{"compound": "Na3Hg6Sn4F23", "space_group": "#1", "method": "r2SCAN with independent particles and HSE06's gap", "independent-particle electronic dielectric constant": 3.22, "difference in optical absorption threshold between polarizations [eV]": 0.01, "theoretical maximum solar cell efficiency for a film 500 nm thick [%]": 1.7, "absorption coefficient at 589 nm [per μm]": 0.00}
{"compound": "LiTe2", "space_group": "#205", "method": "DFT-PBE", "cell volume per atom [Å^3/atom]": 27.9}
{"compound": "La2PI", "space_group": "R-3m", "method": "DFT-r2SCAN", "bulk resistivity at room temperature [μΩ-cm]": 43.2}
{"compound": "cubic YSn3", "method": "isotropic Eliashberg theory in PBEsol", "superconducting Tc within the isotropic approximation to Eliashberg theory [K]": 5.3}
{"compound": "SnOsS", "space_group": "#31", "method": "DFT-r2SCAN", "enthalpy of formation [eV atom⁻¹]": -0.21}
{"compound": "RbKSe2", "space_group": "P-62m", "system": "gap: HSE06, wavelength: 480, thickness: 500", "method": "an independent-particle absorption spectrum (r2SCAN+rVV10, shifted to HSE06's gap)", "calculated absorption onset offset E_onset − Eg [eV]": 2.15, "absorption coefficient at 480 nm [per μm]": 0.78, "theoretical maximum solar cell efficiency for a film 500 nm thick [%]": 6.8, "index of refraction at 480 nm": 2.00, "optical birefringence at 480 nm": 0.481}
{"compound": "LuCoGa5", "space_group": "#123", "method": "DFT-PBEsol", "line resistivity at 8 nm linewidth and 300 K (square cross-section) [μΩ-cm]": 23.5}
{"compound": "ScZr", "space_group": "#123", "method": "DFT-PBEsol", "ρ_calc [g/cc]": 5.03, "density of states at the Fermi energy [per eV per atom]": 1.37}
{"compound": "Li2MgSnTe4", "space_group": "#82", "method": "DFT-r2SCAN", "cell volume per atom [Å^3/atom]": 33.1}
{"compound": "LiSr2MnH6", "space_group": "P-3m1", "method": "the Bethe-Salpeter equation (on r2SCAN's bands)", "lowest singlet exciton binding energy from the Bethe–Salpeter equation [eV]": 1.101, "E(first non-dark singlet) − E(S1) [meV]": 584, "singlet–triplet energy gap ΔEST [meV]": 410.4}
{"compound": "LuFe2B6", "space_group": "#71", "system": "pH: 7", "method": "a Pourbaix diagram (r2SCAN, with tabulated energies of ions and oxides)", "thermodynamic driving force for aqueous decomposition at pH 7 and a potential of 1.23 V [eV atom⁻¹]": 5.97, "fraction of atoms, not counting oxygen and hydrogen, that pass into solution or the gas phase at pH 7 and a potential of 1.23 V [%]": 78, "PBR based on oxygen-containing solid products (pH 7, 1.23 V)": 0.6}
{"compound": "L21 Rh2HfAl", "method": "r2SCAN, for the best-conducting or the mean polarisation", "remark": "above a zero of ε1 at 0.90 eV that is too damped to count", "lowest plasmon energy (best-conducting or mean polarization) [eV]": 16.14}
{"compound": "SrTiN2", "space_group": "#129", "method": "a calculation of effective masses (r2SCAN on HSE06's structure, without spin-orbit coupling)", "hole effective mass in the heaviest direction [mₑ]": 3.70, "splitting between the top two valence bands at the VBM [eV]": 0.00, "minimum energy separation to the next conduction band for states near the CBM [eV]": 1.56, "smallest energy separation to the next band among states near the valence band maximum [eV]": 0.00}
{"compound": "zinc-blende BeO", "system": "carriers: holes", "method": "a thermal average over PBEsol's bands (fitted to HSE06's, with spin-orbit coupling)", "conductivity effective mass of holes from the HSE06 band structure [mₑ]": 1.628}
{"compound": "rutile TaO2", "space_group": "#136", "method": "r2SCAN+rVV10", "net spin moment [μB per atom]": 0.00}
{"compound": "NaPd", "space_group": "#166", "method": "DFT-r2SCAN", "enthalpy of formation [eV atom⁻¹]": -0.05}
{"compound": "antifluorite K2O", "system": "gap: G0W0, wavelength: 589, thickness: 500", "method": "DFT-r2SCAN", "calculated Kane energy parameter of the lowest vertical band-to-band transition [eV]": 3.36}
{"compound": "TlCl", "space_group": "#221", "experimental value": "smallest direct gap = 3.42 eV, band gap = 3.2 eV (single crystal, luminescence excitation spectra)", "method": "DFT-HSE06", "calculated minimum direct energy gap [eV]": 2.73, "calculated Eg^SOC [eV]": 2.22}
{"compound": "K2CdSnO4", "space_group": "C2", "method": "r2SCAN with spin-orbit coupling", "r2SCAN spin splitting at the conduction band minimum [meV]": 0.000, "valence-band-edge spin splitting calculated with r²SCAN [meV]": 0.000, "r²SCAN conduction-band-edge Rashba constant [eV Å]": 0.02, "αR (VBM, r2SCAN) [eV Å]": 0.02, "valley splitting Δv of the valence band edge at the r²SCAN level [meV]": 0.000}
{"compound": "Mo3B2", "space_group": "#65", "experimental value": "Mo3B2 (tetragonal, P4/mbm): density = 9.07 g/cm³ (theoretical density from lattice)", "method": "DFT-PBEsol", "ρ_calc [g/cc]": 9.15, "density of states at the Fermi energy [per eV per atom]": 0.48}
{"compound": "Sr3Ge2N2", "space_group": "#11", "method": "r2SCAN+rVV10", "transport spin polarisation Pt (negative for minority spin) [%]": 0.0, "vF [10⁵ m/s]": 5.46, "smallest unscreened plasma frequency for any polarisation direction [eV]": 0.51, "resistivity–MFP product [10⁻¹⁶ Ω m²]": 50.4, "ρλ figure of merit along the optimum axis [10⁻¹⁶ Ω m²]": 17.5, "highest Drude plasma frequency along any direction [eV]": 3.91}
{"compound": "NiPd2Te6", "space_group": "#164", "method": "r2SCAN+rVV10", "enthalpy of formation [eV atom⁻¹]": -0.30}
{"compound": "LiPdH", "space_group": "P4/mmm", "method": "DFT-r2SCAN", "enthalpy of formation [eV atom⁻¹]": -0.42}
{"compound": "Mg2Pd2Sn", "space_group": "R-3m", "method": "DFT-r2SCAN", "smallest unscreened plasma frequency for any polarisation direction [eV]": 5.66, "highest Drude plasma frequency along any direction [eV]": 7.25, "square root of the Fermi-surface average of v_F² [10⁵ m/s]": 9.80, "resistivity–MFP product [10⁻¹⁶ Ω m²]": 10.8, "ρλ figure of merit along the optimum axis [10⁻¹⁶ Ω m²]": 9.8, "ρ0λ along the worst transport axis [10⁻¹⁶ Ω m²]": 13.7}
{"compound": "NaSn2SbS4", "space_group": "#8", "method": "DFT-r2SCAN", "enthalpy of formation [eV atom⁻¹]": -0.61}
{"compound": "FrLaO2", "space_group": "#122", "method": "DFT-HSE06", "ε(0)": 11.2}
{"compound": "CsBa2LaO4", "space_group": "#65", "method": "DFT-r2SCAN", "cell volume per atom [Å^3/atom]": 21.1}
{"compound": "orthorhombic perovskite PrGaO3", "experimental value": "density = 7.399 g/cm³ (perovskite, from unit-cell volume)", "method": "DFT-r2SCAN", "ρ_calc [g/cc]": 7.34, "energy relative to the most stable decomposition products [meV atom⁻¹]": -11}
{"compound": "ScO(OH)·H2O", "space_group": "#4", "method": "DFT-r2SCAN", "net spin moment [μB per atom]": 0.00}
{"compound": "MgMnSeS", "space_group": "#33", "method": "DFT-HSE06", "calculated band-gap energy [eV]": 3.69}
{"compound": "LiAg3O2", "space_group": "#72", "method": "DFT-HSE06", "calculated minimum direct energy gap [eV]": 1.84}
{"compound": "spinel Lu2CdSe4", "method": "DFT-HSE06", "calculated minimum direct energy gap [eV]": 1.51}